First-principles data

We ran PBEsol on Ru4HfSrSi4 (C2/m, No. 12) (+1.6% isotropic strain within the (010) plane) and found that its lattice constant a is 10.47 Å, its lattice constant b is 4.067 Å, its lattice constant c is 8.425 Å, its density is 7.913 g/cm³, its mean distance to the nearest neighbour is 2.483 Å and its shortest distance from Hf to its first shell of neighbours is 3.075 Å. We ran PBE on Bi2EuO4Br (P4/mmm, No. 123) (-2.4% isotropic strain within the (001) plane) and found that its lattice constant a is 3.855 Å, its lattice constant c is 9.584 Å, its density is 8.324 g/cm³, its mean distance to the nearest neighbour is 2.418 Å, its shortest distance from Bi to its first shell of neighbours is 2.238 Å and its longest distance from Bi to its first shell of neighbours is 2.238 Å. As measured, unstrained Bi2EuO4Br (P4/mmm) has a = 3.901, c = 9.179 Å (powder X-ray diffraction). We ran PBE on GaCu2Ag3Ni2 (Pmmm, No. 47) (at 6 GPa) and found that its lattice constant a is 3.775 Å, its lattice constant b is 3.987 Å, its lattice constant c is 7.217 Å, its density is 9.749 g/cm³, its mean distance to the nearest neighbour is 2.588 Å and its shortest distance from Cu to its first shell of neighbours is 2.596 Å. We ran PBE+D3(BJ) on ScSe (P-3m1) (-2% biaxial strain in the (0001) plane) and found that its lattice constant a is 3.683 Å, its lattice constant c is 21.61 Å, its density is 4.863 g/cm³, its mean distance to the nearest neighbour is 2.640 Å, its shortest distance from Se to its first shell of neighbours is 2.574 Å and its longest distance from Se to its first shell of neighbours is 2.777 Å. We ran PBE+D3(BJ) on Au5HBr4 (I4/mmm, No. 139) and found that its lattice constant a is 11.42 Å, its density is 8.127 g/cm³ and its mean distance to the nearest neighbour is 2.245 Å. We ran PBEsol on AlBN2 (P3m1) (-1% biaxial strain in the (0001) plane) and found that its lattice constant a is 2.823 Å, its lattice constant c is 4.682 Å, its density is 3.383 g/cm³, its mean distance to the nearest neighbour is 1.636 Å, its shortest distance from Al to its first shell of neighbours is 1.792 Å and its longest distance from Al to its first shell of neighbours is 1.890 Å. When ordered MoS1.5Te0.5 (P3m1, No. 156) is calculated with rVV10, the lattice constant a is 3.306 Å, the lattice constant c is 12.86 Å, the density is 5.670 g/cm³, the mean distance to the nearest neighbour is 2.498 Å, the shortest distance from Mo to its first shell of neighbours is 2.437 Å and the longest distance from Mo to its first shell of neighbours is 2.741 Å. When ordered W0.5Mo0.5O3 (P4mm, No. 99) (-0.8% isotropic strain within the (001) plane) is calculated with PBEsol, the lattice constant a is 5.262 Å, the lattice constant c is 3.995 Å, the density is 5.642 g/cm³, the mean distance to the nearest neighbour is 1.809 Å, the longest distance from Mo to its first shell of neighbours is 1.880 Å and the strain normal to the (001) plane is 0.799 %. We ran r2SCAN on ZrTaNb4N6 (C2/m) (at 7.5 GPa) and found that its lattice constant a is 16.17 Å, its lattice constant b is 3.109 Å, its lattice constant c is 5.393 Å, its density is 9.392 g/cm³, its mean distance to the nearest neighbour is 2.180 Å and its shortest distance from Nb to its first shell of neighbours is 2.160 Å. When ordered W0.25Mo0.75N (P-6m2, No. 187) (-1.5% [0001] uniaxial strain) is calculated with PBEsol, the lattice constant a is 2.847 Å, the lattice constant c is 11.18 Å, the density is 11.16 g/cm³, the mean distance to the nearest neighbour is 2.137 Å, the shortest distance from Mo to its first shell of neighbours is 2.131 Å and the longest distance from Mo to its first shell of neighbours is 2.211 Å. We ran PBEsol on Ca2Cu (Pnma) (+1.2% uniaxial strain along [100]) and found that its lattice constant a is 6.018 Å, its lattice constant b is 4.093 Å, its lattice constant c is 14.20 Å, its density is 2.729 g/cm³, its mean distance to the nearest neighbour is 2.794 Å and its shortest distance from Ca to its first shell of neighbours is 2.940 Å. When GaInS3 (R3c, No. 161) (-3% isotropic strain within the (0001) plane) is calculated with r2SCAN, the lattice constant a is 6.195 Å, the lattice constant c is 17.54 Å, the density is 4.798 g/cm³, the mean distance to the nearest neighbour is 2.387 Å, the shortest distance from Ga to its first shell of neighbours is 2.355 Å and the longest distance from Ga to its first shell of neighbours is 2.584 Å.